formula & symmetry & system & functional & remark & result & expt. \\
\hline
tetragonal AlCo$_2$Zr$_2$ & P4/mbm, no. 127 & - & HSEsol & - & DOS near E$_F$ (about ±0.4 eV) 0.592 states/eV per atom & - \\
antiperovskite TlCa$_3$N & - & substitutional Cd impurity at the Ca site, 1 in 24 & optB88-vdW & doubtful: it includes the strain energy of another functional's geometry & ΔE$_{sub}$ 1.4 eV & - \\
tetragonal AlGa$_2$N$_3$ & P$\bar{4}$m2, no. 115 & substitutional C impurity at the N site (site 1 of 3), 1 in 24 & DFT (r2SCAN) & doubtful & calculated largest spacing between adjacent energy levels near the Fermi level 2.242 eV & AlGa2N3 (alloy, P63mc): band gap = 4.09 eV (film, photoluminescence peak) \\
tetragonal MnK$_2$Cl$_4$Br$_2$ (101) & I4/mmm, no. 139 & 5.7 Å film & r2SCAN+rVV10 & - & E$_{vac}$ − E$_{CBM}$ 5.6 eV & - \\
vanadium(IV) oxide(R) & - & - & TPSS & - & DOS near E$_F$ (about ±0.4 eV) 0.480 states/eV per atom; spin polarization near E$_F$ 99.46 %; largest atomic spin magnetic moment 0.874 μB & - \\
SrGeF6 & R-3 & neutral F interstitial, 32-atom cell & PBEsol+U & - & net spin magnetic moment per cell 1 μB; largest atomic spin magnetic moment 0.586 μB & - \\
In2Al3P3Sb2 & R3m & (11-20) surface, 6.2 Å film & DFT (r2SCAN) & - & calculated E$_g$ 0.5 eV & - \\
tetragonal Ag$_5$Pd$_4$ (001) & I4/mmm, no. 139 & 7.9 Å film & r2SCAN+D3(BJ) & doubtful & DOS near E$_F$ (about ±0.2 eV) 0.435 states/eV per atom & - \\
orthorhombic SnCdAg$_2$Se$_4$ & Fmm2, no. 42 & - & hybrid DFT (HSE06) & - & calculated E$_g$ 0.7 eV & - \\
Ca5PdAu4 & - & (110) film, about 8 Å thick, with Li for the outermost Au & hybrid DFT (HSE06) & - & DOS near E$_F$ (about ±0.2 eV) 0.574 states/eV per atom & - \\
Sn4PbSe5S & C2/m & - & PET-MAD-S 1.6 (machine-learned potential) & - & incompressibility 42 GPa & - \\
triclinic ReNbS$_4$ & P$\bar{1}$, no. 2 & substitutional Bi impurity at the Nb site, 1 in 6 & HSE06+D3(BJ) & - & DOS near E$_F$ (about ±0.4 eV) 0.110 states/eV per atom & - \\
orthorhombic Al$_{12}$RhIr$_3$ & Imm2, no. 44 & - & DFT (PBEsol) & - & cell volume per atom 15 Å³ per atom & - \\
ordered In$_{0.75}$Ga$_{0.25}$Te$_{0.125}$Se$_{0.875}$ & - & substitutional Cd impurity at the In site (site 3 of 6) in a sheet, 1 in 12 & DFT (PBEsol) & - & VBM depth below vacuum 5.6 eV & - \\
LaRhNiSnAs & P4/nmm & (100) surface, 12.8 Å film & DFT (r2SCAN) & - & DOS near E$_F$ (about ±0.2 eV) 0.648 states/eV per atom & - \\
Fe5Ir & P4/mmm & - & optB88-vdW & doubtful: it includes the strain energy of another functional's geometry & formation energy 0.0 eV per atom & - \\
orthorhombic PtPd$_3$CoFe$_5$ & Pmm2, no. 25 & - & DFT (r2SCAN) & - & calculated E$_g$ 0.0 eV & - \\
monoclinic InRbP (010) & C2/m, no. 12 & 10.4 Å film & optB88-vdW & - & E$_{vac}$ − E$_{CBM}$ 2.5 eV & - \\
triclinic SrAs$_2$Se$_2$S$_2$ & P1, no. 1 & - & DFT (PBEsol) & - & average electron effective mass 0.27 m_e & - \\
TaFe4Zn & F-43m & Zr substituting for Ta, 1 in 4 & PBEsol+DMFT & - & largest long-lived d-shell local moment in the paramagnetic state 1.053 μB; largest unscreened (instantaneous) d-shell local moment 2.027 μB & - \\
Ti8C4NO3 & R-3m & neutral Ti vacancy (next to 3 C, 1 N and 2 O), 32-atom cell, from the pure elements & r2SCAN+D3(BJ) & doubtful: it includes the strain energy of another functional's geometry & defect formation enthalpy ΔH$_f$ 4.5 eV & - \\
TiGaAl & I41/amd & neutral Ti-on-Ga antisite, 24-atom cell & r2SCAN+D3(BJ) & - & DOS near E$_F$ (about ±0.4 eV) 0.476 states/eV per atom & - \\
trigonal SnSiTe$_3$ & P$\bar{3}$1m, no. 162 & - & r2SCAN+rVV10 & - & cell volume per atom 32 Å³ per atom & - \\
orthorhombic ordered Si$_{0.5}$Ge$_{0.5}$ & Amm2, no. 38 & neutral Si vacancy defect (next to 3 Ge and 1 Si), under +1.5% of biaxial strain in the (10-10) plane, 32-atom cell, Ge-rich & DFT (PBEsol) & doubtful & defect formation enthalpy ΔH$_f$ 2.6 eV & - \\